Simulation summary

rock salt TaC [Fm-3m]; optB88-vdW; volume per atom: 11.3 Å3/atom [experimental value: volume = 11.04 Å³/atom (diffraction)]
Ta6C5Si [C2/m], (100) surface, 14.6 Å film; r²SCAN+D3(BJ)-ATM; DOS within ~0.2 eV of EF: 0.371 states/eV per atom
monoclinic SnSSe [C2/m]; HSE06@PBE; calculated band gap: 1.39 eV [experimental value: SnSSe (alloy, P-3m1): band gap = 1.59 eV (nanostructure, diffuse reflectance)]
tetragonal ordered Ta0.5Nb1.5CN [I4/mmm]; PET-OMAD-S (machine-learned potential); formation energy: -0.91 eV/atom
Rh3Si2 [P-3m1], (0001) surface, 15.1 Å film; DFT-PBEsol; surface energy: 1.94 J m⁻²
rhombohedral TiNiZn3SiO8 [R3m]; PBE+U; net magnetization: 0.14 μB/atom
orthorhombic BiBaO2Cl(1 0 0) surface [Cmcm], 5.8 Å thick; r²SCAN+D3(BJ); calculated lowest direct bandgap: 3.133 eV [experimental value: bulk BiBaO2Cl (Cmcm): band gap = 3.71 eV (powder, UV-vis diffuse reflectance)]
tetragonal CuAu3 [P4/mmm], Co_Cu defect, 1/8 substitution; DFT-PBEsol; ΔE_sub: 0.92 eV
Cu [Fm-3m], (110) surface, 5.0 Å film; DFT (LDA); DOS within ~0.2 eV of EF: 0.341 states/eV per atom
trigonal In2CS [P3m1]; DFT-PBEsol (remark: doubtful); arithmetic mean of the Voigt and Reuss shear moduli: 30.75 GPa; polycrystalline Young's modulus (Hill): 81.19 GPa; stiffness matrix element C11: 134.9 GPa; stiffness matrix element C12: 66.11 GPa; stiffness matrix element C13: 34.15 GPa; stiffness matrix element C33: 140.4 GPa
GeSi9 [I-4], P substituting for Si (site 1 of 3), 1 in 27; PET-OMat-S (machine-learned potential); ΔE_sub: 0.09 eV
cubic ordered Na0.25Li0.75F [Pm-3m]; DFT-PBE; mass density: 2.528 g/cc; average nearest-neighbour interatomic distance: 2.143 Å; a-axis length: 4.285 Å; avg. distance from Li to its 6 NNs: 2.143 Å; avg. distance from Na to its 6 NNs: 2.143 Å
zabuyelite (Li2CO3) [C2/c], (0 0 1) surface, 8.7 Å thick; RPBE; calculated band gap: 4.87 eV [experimental value: bulk Li2CO3 (C2/c): optical gap = 7.5 eV (roughly, between 7.1 and 7.6 eV by the onset's assumed shape, at 295 K, by reflection electron energy loss spectroscopy)]
tetragonal CoFeLa2Si2 [P-4m2], Ga_Si defect, 1/8 substitution; DFT-PBE; DOS within ~0.4 eV of EF: 0.707 states/eV per atom
trigonal VSiC2(11-20) surface [P3m1], 4.7 Å thick; DFT-PBEsol; DOS within ~0.2 eV of EF: 0.395 states/eV per atom
ZrC, film, in (001) orientation,, ca. 9 Å thick, outermost zirconium exchanged for molybdenum; DFT-PBEsol; DOS within ~0.2 eV of EF: 0.553 states/eV per atom
tetragonal ordered Ta2Se0.5S0.5 [P4mm]; DFT-PBEsol; a-axis length: 3.330 Å; c: 9.413 Å
hexagonal Ga2Sr [P6/mmm], neutral v_Ga defect, 24-atom supercell, Ga-rich conditions; MACE-MPA-0 (machine-learned potential); E_f: 1.57 eV
orthorhombic TaBi2SbO8 [Immm]; DFT-PBE (remark: doubtful); orientationally averaged electronic relative permittivity εr,∞: 7.241; mean long-wavelength refractive index: 2.691
hexagonal ordered W0.5Mo0.5Te2 [P-6m2], neutral v_Mo defect, (0001) biaxial strain ε = -1.5%, 24-atom cell, relative to the pure elements; optB88-vdW (remark: doubtful: it includes the strain energy of another functional's geometry); E_f: 2.49 eV
cristobalite-like BPO4, neutral v_B defect, 30-atom supercell; DFT-PBE; average outward movement of the atoms coordinating the defect site: 0.130 Å; largest displacement of a host atom: 0.199 Å
Ga4TeSe3 [Cm]; r²SCAN+D3(BJ); a-axis length: 33.29 Å; unit cell dimension b: 3.841 Å; c: 6.633 Å; mass density: 5.129 g/cc; average nearest-neighbour interatomic distance: 2.467 Å; conventional-cell β: 100.7 °
alpha-SnSe [Pnma], sheet, 1 layer; HSE06@PBE (remark: doubtful: the step to a band edge, which was taken from another method's bands, may not hold here); electron affinity χ: 3.22 eV [experimental value: SnSe (orthorhombic (GeS-type, Pnma)): electron affinity = 4.03 eV ((100) face, photoemission plus optical absorption)]
rhombohedral BiSbSeTe2 [R3m], atomically thin sheet, number of layers: 2; rSCAN (remark: doubtful); ionization potential: 5.08 eV
MnP-type CrP [Pnma], (001) surface, 11.8 Å film; WC (remark: doubtful: it includes the strain energy of another functional's geometry); surface energy: 2.59 J m⁻²
trigonal AlGaInP3 [P3m1]; PET-OMAD-S (machine-learned potential); arithmetic mean of the Voigt and Reuss shear moduli: 36.59 GPa; polycrystalline Young's modulus (Hill): 94.28 GPa; stiffness matrix element C11: 128.9 GPa; stiffness matrix element C12: 49.58 GPa; stiffness matrix element C13: 41.30 GPa; stiffness matrix element C33: 145.8 GPa
trigonal WZrC [P3m1], Hf_Zr defect, 1/9 substitution; DFT-PBE; a-axis length: 3.142 Å; c: 5.075 Å; average bond length at the dopant site (3 nearest neighbors): 2.271 Å; relative change in mean atomic volume: -0.275 %
tetragonal ordered Mg0.5Zn0.5F2(1 0 0) surface [P-421m], 7.1 Å thick; HSE06@PBE; electron affinity χ: 3.91 eV
2H-NbS2 [P63/mmc], atomically thin sheet, number of layers: 2; DFT (LDA); DOS within ~0.2 eV of EF: 0.905 states/eV per atom
hexagonal TiSi2C3 [P63mc]; PET-OMat-S (machine-learned potential); arithmetic mean of the Voigt and Reuss shear moduli: 92.72 GPa; polycrystalline Young's modulus (Hill): 238.1 GPa; stiffness matrix element C11: 363.3 GPa; stiffness matrix element C12: 106.6 GPa; stiffness matrix element C13: 79.56 GPa; stiffness matrix element C33: 395.8 GPa
Ru2Si [Pnma], neutral Ru vacancy (site 2 of 2), 24-atom cell; DFT-PBE; DOS within ~0.4 eV of EF: 0.859 states/eV per atom
Lu2PBi [R-3m]; MACE-MPA-0 (machine-learned potential); lowest zone-center optical phonon frequency (negative if imaginary): 87.95 cm⁻¹